Simulation summary

According to PBE, K2Zn3N2Te (P6/mmm) (at 0.5 GPa) has a theoretical bandgap of 1.0 eV.
At the PBE level, Hf1 O8 Ti3 (Cmmm) (+0.5% biaxial strain in the (001) plane) shows a theoretical bandgap of 2.0 eV.
According to HSE06, niobium diarsenide (C2/m) has a theoretical bandgap of 0.0 eV. Experiment gives NbAs2 (C2/m) a band gap of 0 eV (a metal, no gap).
At the GW (G0W0 from PBE) level, B2 muriate of potash shows a theoretical bandgap of 7.8 eV. Measurements on KCl (rocksalt, Fm-3m) find a band gap of 8.4 eV.
At the LDA level, tetragonal perovskite barium metatitanate (-1.5% biaxial strain in the (001) plane) shows a theoretical bandgap of 1.8 eV. Experimentally, unstrained BaTiO3 (tetragonal, P4mm) has a band gap of 3.3 eV.
According to PBE0@PBE, GaAl3O6 (R-3) (+1.5% uniaxial strain along [0001]) has a theoretical bandgap of 7.1 eV. As measured, GaAl3O6 (alloy, R-3c) has a band gap of 7.88 eV (film, XPS energy-loss onset).
At the PBE level, a freestanding sheet of bismuth(III) chloride shows a theoretical bandgap of 3.4 eV.
According to PBEsol, Mo2FeB2 (P4/mbm) (-1% uniaxial strain along [100]) has a theoretical bandgap of 0.0 eV.